Simulation summary

| formula | space group | system | expt. | functional | remark | result |
|---|---|---|---|---|---|---|
| Ge2MoCrTe6 | - | atomically thin sheet, +2% uniaxial strain in its plane, at right angles to a shortest lattice vector, other dimensions held | - | PBE | - | electron affinity 4.79 eV |
| TiSSe | P-3m1, no. 164 | - | - | PBE+D3(BJ) | - | mean density of states in a window of roughly ±0.2 eV centred on E_F 0.274 states/eV per atom; modulus of rigidity (Hill average) 33.48 GPa; modulus of elasticity (Hill average) 80.39 GPa; elastic stiffness coefficient c11 131.3 GPa; elastic stiffness coefficient c12 26.48 GPa; elastic stiffness coefficient c13 14.50 GPa |
| La6Fe6P17 | I-43m, no. 217 | - | - | PBE | - | cell volume per atom 18.5 Å3/atom |
| Tb2BiO2 | I4/mmm, no. 139 | -1.5% biaxial strain in the (100) plane | - | PBE | - | magnetization M 2.37 μ_B/atom |
| TaMoSe3Te | P3m1, no. 156 | - | - | optB88-vdW | - | cell volume per atom 23.7 Å3/atom |
| Ti2CSi | Pmmn, no. 59 | at 12 GPa | - | PBE | - | cell volume per atom 12.4 Å3/atom |
| Sr2ZrSnO6 | Pmm2 | - | - | PBEsol | - | cell volume per atom 13.8 Å3/atom |
| InGa2Al3Sb6 | Cm, no. 8 | - | - | PET-MAD-S 1.6 (machine-learned potential) | - | enthalpy of formation -0.24 eV/atom |
| Ga4PAsSb2 | Pm | +2.4% uniaxial strain along [100], other dimensions held | - | r2SCAN | - | total energy per atom referenced to zero strain 4.369 meV/atom; uniaxial stress σ (positive in tension) 2.436 GPa |
| Sn2Al | I4/mmm, no. 139 | -4.5% uniaxial strain along [110] | - | SevenNet-l3i5 (machine-learned potential) | - | total energy per atom referenced to zero strain 1.400 meV/atom; uniaxial stress σ (positive in tension) -0.362 GPa |
| ordered Sn0.75Si0.25Se2 | P-3m1, no. 164 | - | - | PBE+D3(BJ) | - | cell volume per atom 24.4 Å3/atom |
| NaLiBi2O6 | R3 | - | - | PBEsol | - | enthalpy of formation -1.21 eV/atom |
| magnesium monosulfide | P63mc, no. 186 | - | - | PBE | - | average electron effective mass 0.26 mₑ |
| Y3Sc2AlN6 | P3m1 | -1% biaxial strain in the (0001) plane | - | PBE | - | out-of-plane strain ε_⊥ for the (0001) orientation 0.452 % |
| MoSi2-type AlAu2 | - | - | - | EAM (force field) | - | cell volume per atom 17.4 Å3/atom |
| beta-Si3N4 | P63/m | +1.5% biaxial strain in the (0001) plane | unstrained Si3N4 (P63/m): volume 10.39 Å³/atom (150 K, diffraction) | GFN1-xTB (tight binding) | - | cell volume per atom 11.6 Å3/atom |
| CuGeSSe | Pmn21, no. 31 | - | - | r2SCAN+rVV10 | - | mean density of states in a window of roughly ±0.2 eV centred on E_F 0.423 states/eV per atom |
| fluorite-type titanium(II) hydride | - | -2.25% biaxial strain in the (110) plane | - | PBEsol | - | mean density of states in a window of roughly ±0.2 eV centred on E_F 0.448 states/eV per atom; mean in-plane stress σ_∥ (positive = tensile) -2.813 GPa |
| ordered Cd0.625Zn0.375Te | Cm, no. 8 | - | - | PBE+D3 | - | orientationally averaged effective hole mass (harmonic average) 0.190 mₑ |
| rutile titanium(IV) oxide | P42/mnm, no. 136 | - | band gap 3.0 eV (rutile, direct) | GW (G₀W₀@PBE) | - | calculated energy band gap 3.09 eV |
| magnesium indium telluride | I-4, no. 82 | on the lattice of CdIn2Te4 | - | PBEsol | - | calculated energy band gap 1.11 eV |
| Na6AsPS4Se4 | P1, no. 1 | - | - | PBEsol | - | largest S–ligand distance in the first coordination shell 2.199 angstrom |
| zirconium chloronitride | R-3m, no. 166 | - | smallest direct gap 3.4 eV (at an unstated temperature, by optical absorption) | SCAN | - | calculated direct band gap 2.463 eV |
| Pb3Zr2TiO9 | Amm2, no. 38 | - | - | PBEsol | - | enthalpy of formation -2.47 eV/atom |
| Li2TaNbO6 | R3 | - | - | PBE | - | enthalpy of formation -2.63 eV/atom |
| tantalum(IV) telluride | R-3m, no. 166 | -3% uniaxial strain along [11-20] | - | LDA | without LO-TO splitting | highest Γ-point phonon frequency 223 cm-1 |
| Hf2ZrSe6 | - | atomically thin sheet, -3% biaxial strain in its plane | - | PBEsol | - | average nearest-neighbor distance 2.641 angstrom; thickness d from the bottommost to the topmost atom 3.263 angstrom; minimum distance from Se to its nearest neighbors 2.639 angstrom; largest Se–ligand distance in the first coordination shell 2.659 angstrom |
| anhydrite (anhydrous calcium sulfate) | Cmcm, no. 63 | -2.4% biaxial strain in the (001) plane | - | r2SCAN | - | average electron effective mass 0.53 mₑ |
| quartz (silicon(IV) oxide) | P3221, no. 154 | +2% biaxial strain in the (0001) plane | unstrained SiO2 (quartz, P3121): band gap 9.0 eV (approximate) | PBE | - | calculated energy band gap 5.74 eV |
| TiGe2TaO6 | P4/mmm, no. 123 | - | - | LAK | - | mean density of states in a window of roughly ±0.2 eV centred on E_F 0.264 states/eV per atom |
| RbKS3 | Cmc21, no. 36 | -1.5% uniaxial strain along [001] | - | PBEsol | - | calculated energy band gap 1.32 eV |
| Al2B2N3P | Cm | - | - | PBEsol | - | unit-cell edge length a 13.03 angstrom; length of lattice vector b 2.692 angstrom; length of lattice vector c 5.028 angstrom; ρ 2.875 g/cm3; average nearest-neighbor distance 1.614 angstrom; lattice parameter β (conventional cell) 103.3 deg |